DFT results

We ran PBEsol on Co3FeMn4 (space group No. 123) and found that its bulk modulus is 229 GPa.

We ran vdW-DF3-opt2 on Rn (space group No. 194) and found that its bulk modulus is 4 GPa.

When Ag3Cu (space group No. 59) is calculated with EAM (force field), the bulk modulus is 113 GPa.

When double perovskite Ba2INaO6 is calculated with LDA, the bulk modulus is 104 GPa.

We ran HSE12 on CaCd2S3 (space group No. 12) and found that its bulk modulus is 74 GPa.

We ran SevenNet-0 (machine-learned potential) on Fe5Ir (space group No. 38) (remark: doubtful: it relaxed to a cell whose proportions differ from the given one's by over 8%) and found that its bulk modulus is 161 GPa.

When Ba7ScBi2O2 (space group I4/mmm) is calculated with MACE-MPA-0 (machine-learned potential), the bulk modulus is 19 GPa.

When CdIr3V2 (space group No. 123) is calculated with PET-OMAD-S (machine-learned potential), the bulk modulus is 223 GPa.

When O3RuSr (space group No. 186) is calculated with PBEsol, the bulk modulus is 70 GPa. As measured, O3RuSr (orthorhombic perovskite, Pnma) has a bulk modulus of 192 GPa (powder, 300 K, high-pressure XRD equation of state).

When PSeU (space group No. 129) is calculated with PBEsol, the bulk modulus is 102 GPa.

When BaMgTe2 (space group P4/mmm) is calculated with PBEsol, the bulk modulus is 36 GPa.

We ran EAM (force field) on Co2Pd2Ni (space group I4mm) and found that its bulk modulus is 173 GPa.

When Co3Ni2Pt (space group No. 10) is calculated with EAM (force field), the bulk modulus is 186 GPa.

When CuGe2MnSr (space group No. 5) is calculated with PET-OMat-S (machine-learned potential) (remark: not the ground state), the bulk modulus is 57 GPa.

When Al2LaO6Ti (space group No. 123) is calculated with SevenNet-0 (machine-learned potential), the bulk modulus is 220 GPa.

When NiAs-type PtBi (space group P63/mmc) is calculated with r2SCAN, the bulk modulus is 119 GPa.

We ran SevenNet-l3i5 (machine-learned potential) on Ca6Ge5Si (space group No. 5) and found that its bulk modulus is 43 GPa.

When SSc6SiTe4 (space group No. 12) is calculated with PBEsol, the bulk modulus is 72 GPa.

When As2B5N3 (space group No. 8) is calculated with MACE-MPA-0 (machine-learned potential) (remark: doubtful: it relaxed to a cell whose proportions differ from the given one's by over 8%), the bulk modulus is 203 GPa.

We ran r2SCAN on C3N3Ti4V2 (space group No. 156) and found that its bulk modulus is 264 GPa.

When Cd2RuZr6 (space group No. 189) is calculated with PBEsol, the bulk modulus is 103 GPa.

When Ge2Nb2TaV (space group No. 71) is calculated with HSE06, the bulk modulus is 196 GPa.

When Ta6W (space group No. 12) is calculated with EAM (force field), the bulk modulus is 205 GPa.

We ran r2SCAN on CCr4NZn2 (space group No. 164) (remark: doubtful: the cells may be in different spin or electronic states, so their differences needn't come from the stated change) and found that its bulk modulus is 191 GPa.

We ran r2SCAN+D3(BJ) on C5Cl2BrI2N (space group P21/c) and found that its bulk modulus is 10 GPa.

When GaB2P2Sb (space group P3m1) is calculated with PBEsol, the bulk modulus is 108 GPa.

When 1T-SSeV is calculated with rev-vdW-DF2, the bulk modulus is 47 GPa.

When NiAgPd3Al (space group P-6m2) is calculated with PET-OMat-S (machine-learned potential), the bulk modulus is 149 GPa.

We ran HSE06+D3(BJ) on S (space group I4/mmm) and found that its bulk modulus is 26 GPa. In experiments on S (orthorhombic, Fddd), the bulk modulus is 7.7 GPa.

When Al4Cr3V (space group No. 123) is calculated with PET-OMat-S (machine-learned potential), the bulk modulus is 110 GPa.

We ran PET-MAD-S 1.6+D3(BJ) (machine-learned potential) on CsTlCu2I4 (space group I222) and found that its bulk modulus is 11 GPa.

We ran SevenNet-l3i5 (machine-learned potential) on YGeTaO6 (space group P-31m) and found that its bulk modulus is 136 GPa.